formula & space group & system & method & result & experimental value \\
\hline
gamma-Cu$_{3}$Sn & Fm-3m & - & LDA & volume 13.4 Å^3/atom & Cu3Sn (Cmcm): volume = 14.27 Å³/atom (293 K, diffraction) \\
Al5 Co1 Ni4 & P3m1 & under biaxial strain of -2.4% in the (0001) plane & HSE06 & net magnetic moment μ 0.25 μ_B/atom & - \\